DFT results

Mn2HoSi2 [No. 139]
functional: r2SCAN
E_f: -0.64 eV per atom

Cu3Mo [No. 2]
functional: r2SCAN
density: 9.40 g/cm3
E_hull (compound itself excluded from the hull): 41 meV per atom
crystal binding energy relative to isolated atoms: 4.29 eV per atom
DOS at EF: 0.37 per eV per atom

Pt3Ge5 [No. 4], no spin
functional: r2SCAN
volume: 17.9 Å^3/atom

Al2CoSe4 [No. 33]
functional: r2SCAN+rVV10
E_f: -0.79 eV per atom

Nb2Se3 [No. 182], j: 0.15, double counting: fixed, bands: r2scan, kelvin: 600
functional: r2SCAN+DMFT at 600 K with J = 0.15 eV and a fixed double counting, paramagnetic
energy gap from paramagnetic DMFT: 0.0 eV
largest long-lived local moment along one axis in paramagnetic DMFT: 1.29 μ_B
largest unscreened (instantaneous) local moment along one axis within DMFT: 1.89 μ_B
experiment: Nb2Se3 (P21/m): band gap 0 eV (a metal, no gap)

EuCs2O2 [No. 2]
functional: r2SCAN
E_f: -1.96 eV per atom

CuIrSi2 [No. 4]
functional: r2SCAN
density: 9.74 g/cm3
E_hull (compound itself excluded from the hull): 228 meV per atom
crystal binding energy relative to isolated atoms: 5.33 eV per atom
DOS at EF: 0.07 per eV per atom

Fe2KS3 [No. 63]
functional: r2SCAN+rVV10
E_f: -0.90 eV per atom

SnPtO4 [No. 26]
functional: HSE06
calculated minimum direct band gap: 3.23 eV

SnAl2CdAs4 [No. 121], light: sun, lifetime: 1, gap: HSE06, bands: semilocal
functional: HSE06, with r2SCAN's spin-orbit correction
calculated absorber band gap in the cell: 1.35 eV

MgBaO2 [No. 152]
functional: AFQMC on cohesion (against r2SCAN)
AFQMC correction to E_coh: -0.09 eV per atom

SnGaSr2N3 [No. 62]
functional: r2SCAN
density: 5.81 g/cm3
crystal binding energy relative to isolated atoms: 4.06 eV per atom